{"compound": "TeO3", "space_group": "R-3c", "method": "GW (G0W0@PBE)", "calculated VBM–CBM gap [eV]": 2.44, "experimental value": "band gap = 3.25 eV (VF3-type rhombohedral (phase I, beta-TeO3), powder)"}
{"compound": "CoRuNb", "space_group": "Imma, No. 74", "method": "PET-OMat-S (machine-learned potential)", "volume [Å3/atom]": 14.2}
{"compound": "Ru2Mn3ReSi3", "space_group": "Amm2, No. 38", "method": "PBE", "maximum site-projected spin moment [μB]": 3.250}
{"compound": "PdPt3Si4", "space_group": "Pm, No. 6", "method": "PBE", "formation energy from the elements [eV per atom]": -0.64}
{"compound": "SnPb2SeTe2", "space_group": "Cm, No. 8", "method": "r²SCAN", "shortest bond length from Se to its first coordination sphere [Å]": 2.944, "longest Se bond length in the first coordination shell [Å]": 3.417}
{"compound": "AgCrF3", "space_group": "I4/mcm", "system": "no spin", "method": "PBE+U", "N(E) within ~0.2 eV of EF [states/eV per atom]": 0.951}
{"compound": "rutile titanium dioxide", "space_group": "P4_2/mnm, No. 136", "system": "+1% biaxial strain parallel to (001)", "method": "r²SCAN", "remark": "without LO-TO splitting", "highest Γ-point phonon frequency [cm⁻¹]": 794, "experimental value": "unstrained TiO2 (rutile, P42/mnm): highest zone-centre phonon = 826 cm⁻¹ (Raman)"}
{"compound": "WCdSr2O6", "space_group": "Pmmn, No. 59", "method": "LDA", "remark": "doubtful: it includes the strain energy of another functional's geometry", "formation energy from the elements [eV per atom]": -2.78}